- Bi2Ge2TeSe2S2 [No. 164]: r²SCAN+D4 cell volume per atom 26 Å3/atom
- Li2NiZrO4 (lithium nickel zirconium oxide) [No. 123]: DFT-PBE cell volume per atom 10 Å3/atom
- SrAgSeF [P4/nmm]: r²SCAN+rVV10 cell volume per atom 20 Å3/atom
- monoclinic KClO3: vdW-DF-cx cell volume per atom 18 Å3/atom; vs measured: volume 17.05 Å³/atom (diffraction)
- NbSe2Cl2 [No. 12]: DFT-PBE cell volume per atom 29 Å3/atom; vs measured: NbSe2Cl2 (P-1): volume 23.68 Å³/atom (diffraction)
- PtTa2S6 (platinum tantalum sulfide) [No. 12]: DFT-r2SCAN cell volume per atom 22 Å3/atom
- pseudo-hollandite RbCr5Se8: DFT-r2SCAN cell volume per atom 22 Å3/atom
- CuScS2 (copper scandium sulfide) [No. 156]: DFT-PBE cell volume per atom 18 Å3/atom; vs measured: volume 18.40 Å³/atom (diffraction)
- La7Pt4As6 (lanthanum platinum arsenide) [No. 166]: DFT-r2SCAN cell volume per atom 26 Å3/atom
- Zr-Mn-Al compound ZrMnAl [No. 63]: DFT-r2SCAN cell volume per atom 17 Å3/atom
- BaAl2GeSe6 [P1]: HSEsol cell volume per atom 26 Å3/atom
- MnFe3B (manganese iron boride) [No. 63]: DFT-r2SCAN cell volume per atom 11 Å3/atom